L12 FePd3 (Pm-3m): calculated and measured properties

Bulk modulus. Experiment gives 188 GPa (atomically ordered cubic (Cu3Au type), single crystal, high-pressure single-crystal neutron diffraction) and 183 GPa (atomically ordered cubic (Cu3Au type), high-pressure powder neutron diffraction). Calculations give 169 GPa with PBE, 164.9 GPa with revPBE, 171.4 GPa with MACE-MPA-0 (machine-learned potential), 196.7 GPa with EAM (force field), 159.7 GPa with SevenNet-0 (machine-learned potential), 186.5 GPa with SevenNet-l3i5 (machine-learned potential), 199.5 GPa with PBEsol, 187 GPa with r2SCAN and 145.2 GPa with PET-OMat-S (machine-learned potential).

Net moment. Experiment gives 1.147 μB (saturation moment per atom, experimental moment per unit cell). Calculations give 1.112 μB/atom with MS-PBEl, 1.153 μB/atom with HSE12, 1.083 μB/atom with LAK, 1.139 μB/atom with HSE06, 1.052 μB/atom with vdW-DF2, 1.083 μB/atom with GAM, 1.107 μB/atom with r2SCAN, 1.055 μB/atom with LDA, 1.113 μB/atom with r²SCAN+D3, 1.087 μB/atom with TM, 1.077 μB/atom with PBEsol, 1.076 μB/atom with PBE, 1.07 μB/atom with rev-vdW-DF2 and 1.157 μB/atom with r²SCANh.

Lattice constant a. In the lab it is 3.854 Å (AuCu3 type, 296 K, partially ordered, 12% Pd on Fe sites, X-ray powder diffraction), 3.851 Å (cP4, L1_2 type) and 3.854 Å (AuCu3 type, 298 K, ordered, long-time annealed, before hydrogen uptake, X-ray powder diffraction). Calculations give 3.854 Å with r²SCAN0, 3.87 Å with PBE0, 3.836 Å with OFR2, 3.924 Å with BEEF-vdW, 3.829 Å with HSEsol, 3.86 Å with r2SCAN, 3.851 Å with r²SCAN+D4, 3.888 Å with PBE, 3.822 Å with AM05, 3.861 Å with rev-vdW-DF2, 3.826 Å with PBEsol, 3.857 Å with optB86b-vdW, 4.015 Å with vdW-DF2 and 3.788 Å with LDA.

Band gap. In the lab it is 0 eV (a metal, no gap). Calculations give 0.00 eV with r²SCAN+rVV10, 0.00 eV with HSE06, 0.00 eV with vdW-DF-cx, 0.00 eV with rSCAN, 0.00 eV with HISS, 0.00 eV with AM05, 0.00 eV with r²SCAN-L, 0.00 eV with LDA, 0.00 eV with rev-vdW-DF2, 0.00 eV with vdW-DF, 0.00 eV with optB88-vdW, 0.00 eV with PBEsol, 0.00 eV with r2SCAN and 0.00 eV with PBE.